DFT results

Formula  Space group  Case  Theory  Remark  Result  experiment
ordered Sn$_{0.75}$Si$_{0.25}$Se$_{2}$  P$\bar{3}$m1  -  PBE+D3(BJ)  -  cell volume per atom 24.4 Å3/atom  -
PtNi5Si3  Amm2  -  DFT (PBE)  -  DOS near E$_{F}$ (about ±0.2 eV) 0.272 states/eV per atom  -
tausonite (STO)  -  +0.5% [111] uniaxial strain  rev-vdW-DF2  without LO-TO splitting  highest Γ-point phonon frequency 509 cm^-1  unstrained SrTiO3 (cubic perovskite, Pm-3m): highest zone-centre phonon 544 cm⁻¹ (single crystal, 300 K, infrared ellipsometry)
2H-tin(IV) sulfide  -  +1.6% (0001) biaxial strain  PBE+D3(BJ)  -  lowest Γ-point phonon frequency excluding acoustic modes (imaginary reported as negative) 194.4 cm^-1  -
HfTaNbC3  P3m1  -3% uniaxial strain along [0001]  DFT (PBE)  -  calculated E$_{gap}$ 0.00 eV  -
ZnSnO$_{2}$  Pm  -  rev-vdW-DF2  -  electron effective mass 0.42 m₀  -
calcite-type scandium borate  R$\bar{3}$c  -  CHGNet 0.3.0 (machine-learned potential)  -  cell volume per atom 10.3 Å3/atom  volume 9.93 Å³/atom (diffraction)
MnCoSb$_{2}$As$_{2}$  Pm  -  DFT (PBE)  -  DOS near E$_{F}$ (about ±0.2 eV) 0.443 states/eV per atom; electron spin polarization in an energy window around E$_{F}$ -35.48 %; highest spin magnetic moment among all atomic sites 2.290 μB  -
SrSnPb$_{2}$  P4/mmm  at 0.5 gigapascals  PW91  doubtful  DOS near E$_{F}$ (about ±0.2 eV) 0.400 states/eV per atom; avg. Fermi velocity v$_{F}$ 4.688 10⁵ m/s  -
HfSnS4  P3m1  -1% biaxial strain in the (0001) plane  PET-OMat-S+D3(BJ) (machine-learned potential)  -  cell volume per atom 21.9 Å3/atom  -
1T-chromium disulfide  -  (0001) plane strained biaxially by +1.6%, remaining dimensions unchanged  rev-vdW-DF2  -  total magnetic moment per atom 0.70 μB per atom  -
Li$_{5}$SbO$_{5}$  C2/m  -  SevenNet-0 (machine-learned potential)  -  cell volume per atom 10.1 Å3/atom  volume 9.64 Å³/atom (diffraction)
Na$_{2}$MnFeO$_{3}$  P2$_{1}$2$_{1}$2$_{1}$  -  DFT (r2SCAN)  -  total magnetic moment per atom 0.14 μB per atom  -
ordered Mg$_{0.75}$Zn$_{0.25}$O  R$\bar{3}$m  -  DFT (PBEsol)  -  VRH shear modulus G 103.7 GPa; modulus of elasticity (Hill average) 257.7 GPa; relative total energy (Pm$\bar{3}$m phase taken as zero) 4.60 meV per atom  -
HfNbCN  P$\bar{6}$m2  -  DFT (PBE)  -  DOS near E$_{F}$ (about ±0.2 eV) 0.408 states/eV per atom; avg. Fermi velocity v$_{F}$ 5.814 10⁵ m/s  -
goethite (HFeO$_{2}$)  -  -  DFT (PBE)  -  d$_{max}$ from Fe to its first coordination shell 2.151 Å  -
KLaTi$_{2}$O$_{6}$  P4/mmm  -  r2SCAN+rVV10  -  calculated lowest direct band-gap energy E$_{dir}$ 2.476 eV  -
Ba$_{2}$CaSn$_{3}$O$_{9}$  Cmmm  -  rigid-ion Morse (force field)  -  VRH shear modulus G 89.85 GPa; modulus of elasticity (Hill average) 225.9 GPa; polycrystalline Poisson's ratio ν (Hill average) 0.257; longitudinal sound speed in the polycrystalline material 6.455 km/s; aggregate shear-wave velocity V$_{S}$ 3.690 km/s; elastic Debye temperature θ$_{D}$ 510.5 K  -
Ag$_{3}$CdNiSe$_{4}$  P$\bar{4}$3m  -0.5% [001] uniaxial strain  DFT-LDA  -  DOS near E$_{F}$ (about ±0.2 eV) 0.778 states/eV per atom; electron spin polarization in an energy window around E$_{F}$ -0.86 %; highest spin magnetic moment among all atomic sites 0.586 μB  -
ordered In$_{0.5}$Ga$_{0.5}$P$_{0.5}$Sb$_{0.5}$  Pmm2  -  DFT (PBEsol)  -  calculated E$_{gap}$ 0.00 eV  -
wurtzite tin carbide  P6$_{3}$mc  +0.75% (0001) biaxial strain  DFT (PBE)  doubtful  average ε$_{∞}$ 10.57  -
LaAgO$_{3}$  Pm$\bar{3}$m  -  DFT (r2SCAN)  -  crystallographic density D$_{x}$ 7.313 g/cm³; average nearest-neighbor distance 2.198 Å; unit cell dimension a 4.060 Å; shortest interatomic distance involving Ag 2.030 Å  -
B2NAs  P-6m2  on the lattice of B2NP  SCAN  -  DOS near E$_{F}$ (about ±0.2 eV) 0.003 states/eV per atom  -
ZrNbRu2Si2  Pm  -  revTPSS  -  DOS near E$_{F}$ (about ±0.4 eV) 0.610 states/eV per atom  -